Na2Zn2SbAs (space group P-4m2)
functional: DFT-PBEsol
calculated band gap: 0.00 eV

tetragonal rutile-type SnO2, constrained to the ZrO2 lattice
functional: PBE0
calculated band gap: 3.01 eV
measured: unstrained SnO2 (rutile, P42/mnm): band gap 3.8 eV (powder, UV-vis-NIR diffuse reflectance)

LiCu3 (space group Pm-3m), constrained to the AuCu3 lattice
functional: WC
calculated band gap: 0.00 eV

PdAuSb4 (space group P4/mmm)
functional: WC
calculated band gap: 0.00 eV

TiCl2 (space group Fmm2), +0.5% biaxial strain in the (010) plane
functional: r2SCAN+D3(BJ)
calculated band gap: 0.88 eV

Zr2TiS3Se3 (space group R3), +1% uniaxial strain along [11-20]
functional: HSE06+D3
calculated band gap: 0.95 eV

HgCoC4N4Se4 (space group I-4), under biaxial strain of +1.6% in the (001) plane, other dimensions fixed
functional: DFT-r2SCAN
remark: doubtful: it relaxed to a cell whose proportions differ from the given one's by over 8%
calculated band gap: 1.82 eV

ZrS3 (space group P21/m), -2.25% uniaxial strain along [001]
functional: HSE06+D3
calculated band gap: 1.99 eV
measured: unstrained ZrS3 (monoclinic, P21/m): optical gap 2.17 eV (single crystal, optical transmission)